Simulation summary

r2SCAN+rVV10 gives ordered HfSe0.5S1.5 (No. 164) a heat of formation of -1.80 eV/atom. MACE-MPA-0 (machine-learned potential) gives Ga2AlPAs2 (No. 5) an average volume per atom of 22.6 Å³/atom. PBE gives a neutral N-site vacancy in willemite-II Si3N4 (28-atom simulation cell) a net magnetic moment of the simulation cell (spin only) of 1 μ_B and a maximum local spin moment of 0.047 μ_B. PBE+D3(BJ) predicts that a freestanding sheet of MoTe2 (No. 11) (2-layer slab) has an energy of cleavage of 0.62 J m-2. PET-MAD-S 1.6 (machine-learned potential) gives a sheet of AlB2N3 a largest normal-mode wavenumber at the simulation cell's Brillouin-zone center of 1199 cm⁻¹. revPBE predicts that Pb on the In site in chalcopyrite AgInSe2 (No. 122) (1 in every 8 substituted) (remark: doubtful: the moment doesn't fit the electron count, so bands are partly filled on this k-mesh) has a net magnetic moment of the simulation cell (spin only) of 0.501 μ_B and a maximum local spin moment of 0.057 μ_B. PBEsol predicts that ordered Al0.75In0.25 (No. 139) has a density of states within about 0.4 eV of the Fermi energy of 0.463 states/eV per atom. Experiment gives GaSe (P-6m2) an ionisation energy of 5.4 eV (ultraviolet photoemission in ultrahigh vacuum). r2SCAN+D3(BJ) predicts that a freestanding sheet of GaSe (No. 12) (1-layer) has an ionisation energy of 5.52 eV. r2SCAN predicts that a freestanding sheet of NbSe2 (No. 194) (2-layer slab) (remark: doubtful) has a work function Φ of 5.70 eV. PBE+SOC gives a freestanding sheet of WReSe4 (No. 8) (1-layer) a work function Φ of 4.25 eV. In the lab, CuO (C2/c) shows a work function of 5.34 eV (photoemission). rev-vdW-DF2 predicts that the (101) surface of CuO (P42/mmc) (5.0 Å film) has a work function Φ of 5.87 eV. PBE gives CsCl-type TiZn (remark: doubtful: it includes the strain energy of another functional's geometry) a heat of formation of -0.19 eV/atom. PBE+D3(BJ) predicts that a freestanding sheet of HfSnSe4 (No. 12) (2-layer slab) has an energy of cleavage of 0.40 J m-2. PBEsol predicts that ScGa2AlN4 (No. 10) has an electron effective mass m* of 0.29 m_0. LDA gives the (0001) surface of Lu2S3 (R-3c) (9.0 Å film) an ionisation energy of 7.20 eV. PBE gives Na5ReO6 (No. 12) (remark: doubtful: it includes the strain energy of another functional's geometry) a heat of formation of -1.72 eV/atom.